[LDA] W2NbS4Se2 in Cm, no. 8, Cl_S center (site 3 of 4), 25% Cl doping (remark: doubtful: the average over energy may be far from the value at the Fermi level itself, and can even change the other way): density of states within about 0.4 eV of the Fermi level = 0.030 states/eV per atom
[LDA] MgSiTe3 in R3m, Bi substituting for Si, 1 in 7: density of states within about 0.4 eV of the Fermi level = 0.578 states/eV per atom
[PBEsol] ThSc3As4 in Pm-3m, no. 221, Sn_As center (next to 6 Sc), 6.25% Sn doping: density of states within about 0.4 eV of the Fermi level = 0.302 states/eV per atom
[PBEsol] PdZn3 in P-6m2, no. 187, neutral V_Pd center, 36-atom simulation cell: density of states within about 0.4 eV of the Fermi level = 0.363 states/eV per atom
[SCAN] ZrTiNbN3 in C2, no. 5: density of states within about 0.4 eV of the Fermi level = 0.392 states/eV per atom
[r2SCAN] TaNbO3Se in P31m, no. 157: density of states within about 0.4 eV of the Fermi level = 0.646 states/eV per atom
[PBE+D3(BJ)] NbW2MoS8 in Pmm2, no. 25, As_S center (next to 2 Mo and 1 W), 1 out of 32 (remark: doubtful): density of states within about 0.4 eV of the Fermi level = 0.299 states/eV per atom
[r2SCAN] Au4PbSiP2Sb2 in Amm2: density of states within about 0.4 eV of the Fermi level = 0.351 states/eV per atom
[PBEsol] manganese aluminum boride MAB phase: density of states within about 0.4 eV of the Fermi level = 0.599 states/eV per atom, spin polarisation near the Fermi level = 13.69 %, largest spin moment on one atom = 0.346 μB; vs measured: ordered moment 0.71 μB (for Mn, 1.6 K, neutron powder diffraction)
[PBE] corundum-type Ti2O3 in R-3c, Zr substituting for Ti, 6.25% Zr: density of states within about 0.4 eV of the Fermi level = 0.512 states/eV per atom
[revPBE+SOC] Sc3InN in P4/mmm, no. 123, O_N center, 25% O doping, -0.5% biaxial strain in the (001) plane: density of states within about 0.4 eV of the Fermi level = 0.515 states/eV per atom
[r2SCAN] CsCl-type AuZn: density of states within about 0.4 eV of the Fermi level = 0.220 states/eV per atom